Within PET-OMAD-S (machine-learned potential), In3Al3As2Sb4 [P3m1] (remark: without LO-TO splitting) is found to have a highest optical phonon frequency at Γ of 337 1/cm.
Within MACE-MPA-0 (machine-learned potential), Pb3 S4 Zn1 [#215] (remark: without LO-TO splitting) is found to have a highest optical phonon frequency at Γ of 231 1/cm.
Within EAM (force field), Al1 Pt2 Ti1 [#123] (remark: doubtful: it relaxed to a cell whose proportions differ from the given one's by over 8%; without LO-TO splitting) is found to have a highest optical phonon frequency at Γ of 276 1/cm.
Within MACE-MPA-0 (machine-learned potential), Fe1 Mn3 Ni6 Pt2 [#25] (remark: without LO-TO splitting) is found to have a highest optical phonon frequency at Γ of 254 1/cm.
Cd1 Hg1 S1 Te1 [#160] (+2% biaxial strain in (0001), no Poisson relaxation) was studied in PET-OMat-S (machine-learned potential) (remark: without LO-TO splitting), where its highest optical phonon frequency at Γ equals 232 1/cm.
CO2 [P42/mnm] (at 4 GPa) was studied in PBEsol+D3(BJ)-ATM (remark: without LO-TO splitting), where its highest optical phonon frequency at Γ equals 2348 1/cm. Experimentally, CO2 (alpha-CO2 (cubic), Pa-3) has a highest zone-centre phonon of 2344 cm⁻¹ (film, 65 K, infrared transmission spectroscopy).
Cu1 In1 Pd1 Ta1 [#216] was studied in PET-OMat-S (machine-learned potential) (remark: without LO-TO splitting), where its highest optical phonon frequency at Γ equals 163 1/cm.
Ga2 O1 Ti6 [#225] was studied in HSE06 (remark: without LO-TO splitting), where its highest optical phonon frequency at Γ equals 491 1/cm.